Calculated properties

When L10 PtFe (P4/mmm) is calculated with WC (remark: not the ground state), the net magnetic moment is 0.00 μB/atom. Experimentally, PtFe (P4/mmm) has a net moment of 1.7 μB/atom. We ran PET-OMat-S (machine-learned potential) on MnFe6Pt2Pd (P4mm) and found that its shear modulus (Hill average) is 68.32 GPa, its Young's modulus (Hill average) is 181.1 GPa, its elastic constant C11 is 267.9 GPa, its elastic constant C12 is 101.8 GPa, its elastic constant C13 is 151.0 GPa and its elastic constant C33 is 213.0 GPa. When Y6ScGaN8 (R-3m) is calculated with LDA (VWN) (remark: doubtful: the gap is so narrow that the bands may be inverted), the hole mass (harmonic mean over directions) is 0.452 m_e. When Ag2In (Pmm2) ((100) in-plane biaxial strain of +2.4%) is calculated with PET-OMAD-S (machine-learned potential), the volume is 19.2 Å³/atom. When In6PAs2Sb3 (Cm) ((100) in-plane biaxial strain of -1%) is calculated with MACE-MPA-0 (machine-learned potential), the volume is 26.5 Å³/atom. When TiNbVN3 (Imm2) ((100) in-plane biaxial strain of +3%) is calculated with LDA, the density of states within about 0.2 eV of the Fermi level is 0.568 states/eV per atom and the mean in-plane stress, positive in tension is 17.79 GPa. We ran PET-MAD-S 1.6+D3(BJ) (machine-learned potential) on beta-germanium nitride (relaxed from P63) and found that its energy relative to the P31c structure is 0.20 meV/atom. When Li5HfP3 (C2/c) (-0.8% biaxial strain in the (001) plane) is calculated with PBE, the volume is 17.6 Å³/atom. We ran MACE-MPA-0 (machine-learned potential) on IrAl2 (P4/mmm) (+1.5% uniaxial strain parallel to [110]) and found that its energy relative to the unstrained cell is 1.406 meV/atom and its uniaxial stress, positive in tension is 1.752 GPa. When HfSn2GeO8 (Pm) is calculated with r2SCAN+rVV10 (remark: without LO-TO splitting), the highest zone-center phonon frequency is 813 cm-1. When Ag3In4Bi (Pm) is calculated with PET-OMat-S (machine-learned potential) (remark: without LO-TO splitting), the highest zone-center phonon frequency is 139 cm-1. We ran PBEsol on MgCl2 (magnesium chloride) (P6_3/mmc) and found that its elastic constant C33 is 143.0 GPa and its elastic constant C44 is 15.14 GPa. We ran GW (G₀W₀@PBE) on anatase-type tin dioxide (I4_1/amd) ([110] axis strained by -3%, remaining dimensions unchanged) and found that its calculated smallest direct gap is 3.818 eV. Experimentally, unstrained SnO2 (rutile, P42/mnm) has a band gap of 3.8 eV (powder, UV-vis-NIR diffuse reflectance). When VFeB (P-62m) is calculated with PBEsol, the density of states within about 0.2 eV of the Fermi level is 0.825 states/eV per atom and the spin polarisation near the Fermi level is 22.60 %. When CuTlAl (Fmmm) is calculated with r2SCAN+rVV10, the density of states within about 0.2 eV of the Fermi level is 0.359 states/eV per atom. We ran r2SCAN on AlGaZnO4 (R3m) and found that its mean electron effective mass is 0.30 m_e. When WMoSSe3 (P3m1) is calculated with PBEsol, the calculated band gap is 0.69 eV. We ran PBE on MnRh2O4 (Fd-3m) (+6.75% shear strain between [001] and [110]) and found that its calculated smallest direct gap is 0.704 eV. When Pb3SSe2 (P-3m1) is calculated with MACE-MPA-0 (machine-learned potential), the bulk modulus is 45 GPa. When KOs2S6 (Fd-3m) (under an applied pressure of 2 GPa) is calculated with PBE, the volume is 23.1 Å³/atom. When ferroelectric lithium tantalate is calculated with r2SCAN, the calculated band gap is 4.16 eV. Measurements on LiTaO3 (R3c) find a band gap of 4.7 eV. When Ni2GaAl (Fm-3m) is calculated with LDA, the volume is 11.5 Å³/atom. We ran PBEsol on ScAg4 (I4/m) (under an applied pressure of 6 GPa) and found that its volume is 16.4 Å³/atom. Experimentally, ScAg4 (I4/m) at ambient pressure has a volume of 17.58 Å³/atom (diffraction). When AuCuSnIn (P3m1) is calculated with PET-MAD-S 1.6 (machine-learned potential), the formation energy is -0.11 eV/atom. We ran Stillinger-Weber (force field) on HgZn3Se2Te2 (P3m1) ((0001) in-plane biaxial strain of +1.5%) and found that its energy relative to the unstrained cell is 3.898 meV/atom and its mean in-plane stress, positive in tension is 1.503 GPa. When Co3Ni3Cd2C2 (P4mm) is calculated with LDA, the net magnetic moment is 0.00 μB/atom. We ran PBE on LuNbO4 (lutetium niobate) (P-4m2) (under an applied pressure of 10 GPa) and found that its volume is 10.9 Å³/atom. When Ba2Sr2Sn3Si5 (Cm) is calculated with revTPSS (remark: doubtful: it includes the strain energy of another functional's geometry), the formation energy is -0.43 eV/atom. We ran PBEsol on Cd3ZnS2Se2 (Cmm2) (remark: doubtful) and found that its mean electronic relative permittivity is 7.394 and its long-wavelength refractive index (mean over directions) is 2.719. When Li3Ni3TiO8 (C2/c) is calculated with r2SCAN, the net magnetic moment is 0.20 μB/atom. We ran rev-vdW-DF2 on half-Heusler LuPtBi and found that its volume is 24.7 Å³/atom. We ran PET-OMat-S (machine-learned potential) on InGaAsSb (Pmm2) (+0.75% biaxial strain in the (010) plane) and found that its volume is 30.2 Å³/atom.